First-principles data

Compound, Symmetry, System, Functional, Theoretical band gap [eV], measured
In6GaP5As2, No. 107, +2.4% equibiaxial strain in (001), r2SCAN meta-GGA, 0.00, -
VFe2Al, No. 139, in the MnFe2Al lattice, HSEsol, 1.07, -
anatase-type ZrO2, -, -, HSE06 hybrid DFT, 5.60, ZrO2 (P21/c): band gap = 5.5 eV
Pt3Zn5, No. 25, "+1.5% biaxial strain parallel to (001), zero out-of-plane strain", optB88-vdW, 0.00, -
Cs2PbGeCl6, P4/mmm, -, DFT (PBEsol), 1.30, -
ZnPt3, P4/mmm, on the lattice of FePt3, SCAN, 0.00, -
W3S4Se2, -, "sheet, +1.5% biaxial strain in its plane", HSE06 hybrid DFT, 2.18, -
GeHfO3, No. 221, -, MS2, 1.56, -
HfPt2Se6, No. 164, -1% axial strain in the [1-100] direction, PBE+D3(BJ), 0.00, -
In3Ga, Cmmm, at 3 GPa, DFT-LDA, 0.00, -
Mo2S3Se, No. 156, external pressure of 1.5 GPa, DFT-LDA, 0.65, "Mo2S3Se (alloy, P63/mmc): optical gap = 1.79 eV (1 layer, photoluminescence)"
Ba3SnTi2O9, No. 123, external pressure of 15 GPa, DFT (PBEsol), 2.00, -
CuFeNi6, Cmmm, -, DFT (PBEsol), 0.00, -
YAgSTe, Pmm2, -, r2SCAN meta-GGA, 0.45, -
Cs3LuI3Br3, No. 160, external pressure of 1 GPa, HSE06@PBE, 4.77, -
KSr2AsI2, No. 187, -, DFT (PBE), 0.96, -